PBE+D3(BJ) run on Sb4Se3S3 in P2/m finished: arithmetic mean of the Voigt and Reuss shear moduli = 25.44 GPa, modulus of elasticity (Hill average) = 62.63 GPa, ω_max(Γ) of the simulation cell = 262.4 cm⁻¹, Poisson's ratio (Voigt–Reuss–Hill average) = 0.231
PET-OMat-S (machine-learned potential) run on Bi2 Eu1 In2 in P-3m1 finished: arithmetic mean of the Voigt and Reuss shear moduli = 5.76 GPa, modulus of elasticity (Hill average) = 16.21 GPa, single-crystal elastic constant C11 = 48.41 GPa, single-crystal elastic constant C12 = 45.55 GPa, single-crystal elastic constant C13 = 14.18 GPa, single-crystal elastic constant C33 = 33.86 GPa
PET-OMAD-S (machine-learned potential) run on GaAl7As4Sb4 in Cm finished: arithmetic mean of the Voigt and Reuss shear moduli = 30.70 GPa, modulus of elasticity (Hill average) = 78.00 GPa, Poisson's ratio (Voigt–Reuss–Hill average) = 0.270, estimated Vickers hardness (empirical correlation) = 4.636 GPa
PET-OMat-S (machine-learned potential) run on Hf1 N3 Nb1 Zr1 in I4mm finished: arithmetic mean of the Voigt and Reuss shear moduli = 124.5 GPa, modulus of elasticity (Hill average) = 322.5 GPa, single-crystal elastic constant C11 = 445.6 GPa, single-crystal elastic constant C12 = 244.2 GPa, single-crystal elastic constant C13 = 115.5 GPa, single-crystal elastic constant C33 = 516.2 GPa
PBEsol run on Li2TaNbO6 in R3 finished: arithmetic mean of the Voigt and Reuss shear moduli = 79.28 GPa, modulus of elasticity (Hill average) = 195.9 GPa, ΔE_mix vs. R3c LiNbO3 and R3c LiTaO3 = 1.799 meV/atom, Poisson's ratio (Voigt–Reuss–Hill average) = 0.236, longitudinal wave speed cL in a polycrystal = 6.149 km s⁻¹, speed of sound (shear waves, polycrystal) = 3.616 km s⁻¹
MACE-MPA-0+D3(BJ) (machine-learned potential) run on ordered Sn1.5Si0.5GeN4 in Pm finished: arithmetic mean of the Voigt and Reuss shear moduli = 42.06 GPa, modulus of elasticity (Hill average) = 115.7 GPa, ω_max(Γ) of the simulation cell = 828.9 cm⁻¹, ΔE_mix vs. P21/m Si2GeN4 and P21/m Sn2GeN4 = 44.50 meV/atom, Poisson's ratio (Voigt–Reuss–Hill average) = 0.376, estimated Vickers hardness (empirical correlation) = 6.351 GPa
rigid-ion Morse (force field) run on cubic BaTiO3 in Pm-3m finished: arithmetic mean of the Voigt and Reuss shear moduli = 87.75 GPa, modulus of elasticity (Hill average) = 223.2 GPa, single-crystal elastic constant C11 = 227.4 GPa, single-crystal elastic constant C12 = 130.5 GPa, single-crystal elastic constant C44 = 130.5 GPa, Poisson's ratio (Voigt–Reuss–Hill average) = 0.272; vs experiment: Young's modulus 120 GPa (cubic, ceramic, above Tc), C11 214 GPa (cubic), C12 140 GPa (cubic), C44 108 GPa (cubic, single crystal, paraelectric phase); BaTiO3 (P4mm): shear modulus 37 GPa (298 K), Poisson's ratio 0.31 (ceramic, density 5.5 g/cm3)
PBE run on ordered In0.6Ga0.4P0.2As0.8 in Imm2 (remark: doubtful) finished: arithmetic mean of the Voigt and Reuss shear moduli = 30.63 GPa, modulus of elasticity (Hill average) = 77.44 GPa, Poisson's ratio (Voigt–Reuss–Hill average) = 0.264, estimated Vickers hardness (empirical correlation) = 4.625 GPa, longitudinal wave speed cL in a polycrystal = 4.332 km s⁻¹, speed of sound (shear waves, polycrystal) = 2.453 km s⁻¹
PET-OMAD-S (machine-learned potential) run on C1 Mo1 Ti1 in P3m1 finished: arithmetic mean of the Voigt and Reuss shear moduli = 70.42 GPa, modulus of elasticity (Hill average) = 190.0 GPa, single-crystal elastic constant C11 = 393.9 GPa, single-crystal elastic constant C12 = 115.2 GPa, single-crystal elastic constant C13 = 124.0 GPa, single-crystal elastic constant C33 = 370.8 GPa
PBEsol run on Cl1 Na1 finished: arithmetic mean of the Voigt and Reuss shear moduli = 15.63 GPa, modulus of elasticity (Hill average) = 39.29 GPa, single-crystal elastic constant C11 = 57.69 GPa, single-crystal elastic constant C12 = 11.52 GPa, single-crystal elastic constant C44 = 11.99 GPa, Poisson's ratio (Voigt–Reuss–Hill average) = 0.257; vs experiment: shear modulus 15 GPa (halite), Young's modulus 40 GPa (polycrystal, hot forged), C11 49 GPa (rock-salt, 298 K), C12 12.4 GPa (single crystal, 298 K, adiabatic), C44 12.68 GPa (300 K), Poisson's ratio 0.26 (rocksalt)
MACE-MPA-0 (machine-learned potential) run on C in Fd-3m finished: arithmetic mean of the Voigt and Reuss shear moduli = 401.3 GPa, modulus of elasticity (Hill average) = 876.9 GPa, single-crystal elastic constant C11 = 738.1 GPa, single-crystal elastic constant C12 = 169.1 GPa, single-crystal elastic constant C44 = 505.3 GPa, Poisson's ratio (Voigt–Reuss–Hill average) = 0.093; vs experiment: shear modulus 535.1 GPa (single crystal, 0 K), Young's modulus 1000 GPa (diamond, 298 K), C11 1079 GPa (single crystal, 300 K), C12 125 GPa (cubic, single crystal), C44 578 GPa (single crystal, 300 K), Poisson's ratio 0.07 (diamond, CVD)
CHGNet 0.3.0 (machine-learned potential) run on rock salt HfN finished: arithmetic mean of the Voigt and Reuss shear moduli = 45.01 GPa, modulus of elasticity (Hill average) = 127.3 GPa, single-crystal elastic constant C11 = 324.8 GPa, single-crystal elastic constant C12 = 210.0 GPa, single-crystal elastic constant C44 = 38.22 GPa, Poisson's ratio (Voigt–Reuss–Hill average) = 0.414; vs experiment: shear modulus 202 GPa (cubic), Young's modulus 464 GPa (NaCl type), C11 679 GPa (295 K, neutron scattering), C12 119 GPa (295 K, neutron scattering), C44 150 GPa (295 K, neutron scattering), Poisson's ratio 0.25 (cubic)
SevenNet-l3i5 (machine-learned potential) run on ordered MgSi0.5Ge0.5O3 in Cm finished: arithmetic mean of the Voigt and Reuss shear moduli = 69.03 GPa, modulus of elasticity (Hill average) = 172.3 GPa, ω_max(Γ) of the simulation cell = 967.1 cm⁻¹, Poisson's ratio (Voigt–Reuss–Hill average) = 0.248, longitudinal wave speed cL in a polycrystal = 7.402 km s⁻¹, speed of sound (shear waves, polycrystal) = 4.285 km s⁻¹
MACE-MPA-0 (machine-learned potential) run on ordered BaSr0.5Ca1.5Hg2 in Pm finished: arithmetic mean of the Voigt and Reuss shear moduli = 9.73 GPa, modulus of elasticity (Hill average) = 25.55 GPa, ω_max(Γ) of the simulation cell = 131.9 cm⁻¹, ΔE_mix vs. Amm2 Sr3Ca3Hg4 and Amm2 Ba3Ca3Hg4 = 2.040 meV/atom
MEAM (force field) run on Co2 Fe3 Ni1 in P-3m1 finished: arithmetic mean of the Voigt and Reuss shear moduli = 64.72 GPa, modulus of elasticity (Hill average) = 175.4 GPa, single-crystal elastic constant C11 = 345.3 GPa, single-crystal elastic constant C12 = 146.9 GPa, single-crystal elastic constant C13 = 108.0 GPa, single-crystal elastic constant C33 = 403.8 GPa
SevenNet-0+D3(BJ) (machine-learned potential) run on I4 S3 Sb4 Se1 in Pm finished: arithmetic mean of the Voigt and Reuss shear moduli = 8.61 GPa, modulus of elasticity (Hill average) = 22.74 GPa, ω_max(Γ) of the simulation cell = 280.3 cm⁻¹, ΔE_mix vs. Pnma SbSeI and Pnma SbSI = 2.017 meV/atom, Poisson's ratio (Voigt–Reuss–Hill average) = 0.320